* AlCo in P6/mmm: DFT-PBEsol magnetic moment 0.28 μB per atom
* HfCuGeSi in P4/nmm: DFT-r2SCAN cell volume per atom 15.6 Å³ per atom
* Co2Ge3PtTi3 in R32: HSEsol cell volume per atom 13.9 Å³ per atom
* Ba4GeO12Si3 in P1: DFT-PBEsol volumetric mass density 4.653 g/cm³, ⟨dNN⟩ 1.841 Å, a-axis length 4.560 Å, unit cell dimension b 5.603 Å, cell parameter along the c axis 12.54 Å, Si–neighbour distance averaged over the 4 closest atoms 1.645 Å
* GeSi2 in P3m1, -2.4% uniaxial strain along [0001]: DFT-r2SCAN a-axis length 3.911 Å, cell parameter along the c axis 9.308 Å, volumetric mass density 3.469 g/cm³, ⟨dNN⟩ 2.351 Å, minimum first-shell coordination distance d_min of Si 2.319 Å, longest Si–neighbour distance in the first coordination sphere 2.385 Å
* OSn in Fm-3m: DFT-r2SCAN calculated bandgap 0.00 eV [experiment: OSn (P4/nmm): band gap 0.7 eV]
* zinc blende AlN, uniaxial [111] strain of -1.5%: SOGGA calculated Eg^dir 3.990 eV [experiment: AlN (F-43m): smallest direct gap 5.93 eV (film, spectroscopic ellipsometry)]
* CoCu2NPd in P4/mmm: DFT-PBEsol near-Fermi-level density of states (DOS, window half-width ≈ 0.2 eV) 0.696 states/eV per atom, spin polarisation in the vicinity of the Fermi level -60.01 %, G_Hill 76.24 GPa, Young's modulus (Voigt–Reuss–Hill average) 203.6 GPa, single-crystal elastic constant C11 315.9 GPa, single-crystal elastic constant C12 124.3 GPa